Simulation summary

Crystal & Space group & Case & Method & Remark & Result & experiment \\
\hline
Al8Ge & I4/mmm & - & LDA & - & density of electronic states g(E) within roughly 0.2 eV on either side of the Fermi level 0.404 states/eV per atom & - \\
Nb2CS2 & R-3m & - & r2SCAN+D3(BJ) & - & density of electronic states g(E) within roughly 0.2 eV on either side of the Fermi level 0.309 states/eV per atom & - \\
Cu$_5$AgP & P4/mmm & sheared by +2.25% between the [110] and [001] axes & r2SCAN & - & density of electronic states g(E) within roughly 0.2 eV on either side of the Fermi level 0.315 states/eV per atom; energy difference ΔE with respect to the unstrained lattice 0.672 meV atom⁻¹; shear stress 0.726 GPa & - \\
Sc6FeAg2 & Amm2 & +1.6% biaxial strain in the (010) plane & LDA & - & density of electronic states g(E) within roughly 0.2 eV on either side of the Fermi level 1.674 states/eV per atom & - \\
SrPdPb$_3$ & I4mm & at the lattice parameters of SrPdSn$_3$ & WC & doubtful & density of electronic states g(E) within roughly 0.2 eV on either side of the Fermi level 0.323 states/eV per atom & - \\
Zr$_2$NiAu & Pmc2$_1$ & - & r2SCAN & - & density of electronic states g(E) within roughly 0.2 eV on either side of the Fermi level 0.898 states/eV per atom & - \\
Ru2CoAgAl6 & Amm2 & at 20 GPa & AM05 & - & density of electronic states g(E) within roughly 0.2 eV on either side of the Fermi level 0.344 states/eV per atom & - \\
InPSTe2 & Imm2 & - & r2SCAN & doubtful & density of electronic states g(E) within roughly 0.2 eV on either side of the Fermi level 0.291 states/eV per atom & - \\
Zr$_3$N & P6$_3$22 & at the lattice parameters of Ti$_3$N & r2SCAN & - & density of electronic states g(E) within roughly 0.2 eV on either side of the Fermi level 0.926 states/eV per atom & - \\
Fe3Ge & Pm-3m & - & SCAN+rVV10 & - & density of electronic states g(E) within roughly 0.2 eV on either side of the Fermi level 0.429 states/eV per atom; avg. Fermi velocity v$_F$ 4.970 10⁵ m/s; spin polarisation in the vicinity of the Fermi level 12.40 %; maximum local spin moment 2.625 μ_B & ordered moment = 2.2 μB (for Fe, by magnetisation measurements) \\
CoNi$_3$SiGe & P3m1 & under 9 GPa pressure & PBEsol & - & density of electronic states g(E) within roughly 0.2 eV on either side of the Fermi level 0.547 states/eV per atom & - \\
MgPd2Ag & P4/mmm & - & optB88-vdW & - & density of electronic states g(E) within roughly 0.2 eV on either side of the Fermi level 0.264 states/eV per atom; avg. Fermi velocity v$_F$ 7.805 10⁵ m/s; modulus of rigidity (Hill average) 37.62 GPa; VRH-averaged elastic modulus E 101.6 GPa; c$_{11}$ 157.9 GPa; c$_{12}$ 71.43 GPa & - \\
A15 Mo$_3$Pt & Pm$\bar{3}$n & - & PBEsol & doubtful & density of electronic states g(E) within roughly 0.2 eV on either side of the Fermi level 0.904 states/eV per atom & - \\
Co6BSiGe & P-6 & spins ferromagnetic & WC & - & density of electronic states g(E) within roughly 0.2 eV on either side of the Fermi level 1.050 states/eV per atom; spin polarisation in the vicinity of the Fermi level -42.71 %; maximum local spin moment 0.906 μ_B & - \\
Cd$_5$Li$_4$ & I4/mmm & at the lattice parameters of Au$_5$Li$_4$ & r2SCAN & doubtful & density of electronic states g(E) within roughly 0.2 eV on either side of the Fermi level 0.270 states/eV per atom & - \\
Ag$_2$AuSn$_4$ & R$\bar{3}$m & under 2.5 GPa pressure & r2SCAN & - & density of electronic states g(E) within roughly 0.2 eV on either side of the Fermi level 0.401 states/eV per atom & - \\
Sc$_2$Se & P$\bar{3}$m1 & - & LAK & - & density of electronic states g(E) within roughly 0.2 eV on either side of the Fermi level 0.910 states/eV per atom & - \\
CaZn & Cmcm & +1.2% shear strain between [100] and [010] & BEEF-vdW & - & density of electronic states g(E) within roughly 0.2 eV on either side of the Fermi level 0.836 states/eV per atom; energy difference ΔE with respect to the unstrained lattice 0.178 meV atom⁻¹; shear stress 0.177 GPa & - \\
MgAuSb & P6$_3$mc & - & r2SCAN & - & density of electronic states g(E) within roughly 0.2 eV on either side of the Fermi level 0.189 states/eV per atom; modulus of rigidity (Hill average) 15.20 GPa; VRH-averaged elastic modulus E 42.23 GPa; c$_{11}$ 105.6 GPa; c$_{12}$ 61.90 GPa; c$_{13}$ 31.20 GPa & - \\
HfCo3B2 & P6/mmm & - & WC & - & density of electronic states g(E) within roughly 0.2 eV on either side of the Fermi level 0.494 states/eV per atom & - \\
MnFe3Co2Pd4 & Pmm2 & - & HSE06 & - & density of electronic states g(E) within roughly 0.2 eV on either side of the Fermi level 0.392 states/eV per atom; spin polarisation in the vicinity of the Fermi level -48.84 %; maximum local spin moment 3.937 μ_B & - \\
Hf5Hg4Al & P4/mmm & on the lattice of Hf5Zn4Al & HSE12s+SOC & - & density of electronic states g(E) within roughly 0.2 eV on either side of the Fermi level 0.378 states/eV per atom & - \\
ZrRhAs & P4/nmm & - & PBEsol & - & density of electronic states g(E) within roughly 0.2 eV on either side of the Fermi level 0.776 states/eV per atom & - \\
AuGeSb & F$\bar{4}$3m & - & r2SCAN & - & density of electronic states g(E) within roughly 0.2 eV on either side of the Fermi level 0.251 states/eV per atom; avg. Fermi velocity v$_F$ 7.705 10⁵ m/s & - \\
TiMo & P4/nmm & - & PBEsol & - & density of electronic states g(E) within roughly 0.2 eV on either side of the Fermi level 1.407 states/eV per atom; avg. Fermi velocity v$_F$ 3.241 10⁵ m/s & - \\
Ir7Ni2 & P-31m & - & HSE06 & - & density of electronic states g(E) within roughly 0.2 eV on either side of the Fermi level 0.796 states/eV per atom & - \\
BeCuSn$_2$As$_4$ & I$\bar{4}$ & - & PBEsol+D3 & - & density of electronic states g(E) within roughly 0.2 eV on either side of the Fermi level 0.372 states/eV per atom & - \\
Ca$_2$TaO$_4$ & I4/mmm & - & PBEsol & - & density of electronic states g(E) within roughly 0.2 eV on either side of the Fermi level 0.340 states/eV per atom & - \\
Pt$_2$ZrS$_3$Te$_3$ & P3m1 & at the lattice parameters of Hf$_2$ZrS$_3$Te$_3$ & SG4 & - & density of electronic states g(E) within roughly 0.2 eV on either side of the Fermi level 0.400 states/eV per atom & - \\
Ga2S2Te & R-3m & -2% biaxial strain in the (0001) plane & LDA & - & density of electronic states g(E) within roughly 0.2 eV on either side of the Fermi level 0.245 states/eV per atom; energy difference ΔE with respect to the unstrained lattice 8.605 meV atom⁻¹; avg. in-plane stress (+ = tension) -3.282 GPa & - \\
CePt2Zn3 & P6/mmm & - & WC & - & density of electronic states g(E) within roughly 0.2 eV on either side of the Fermi level 1.446 states/eV per atom; spin polarisation in the vicinity of the Fermi level 49.94 %; maximum local spin moment 0.435 μ_B & - \\
La$_3$NiN$_3$ & P4/mmm & - & PBEsol & - & density of electronic states g(E) within roughly 0.2 eV on either side of the Fermi level 0.372 states/eV per atom; modulus of rigidity (Hill average) 57.11 GPa; VRH-averaged elastic modulus E 149.2 GPa; c$_{11}$ 208.2 GPa; c$_{12}$ 88.76 GPa; c$_{13}$ 69.10 GPa & - \\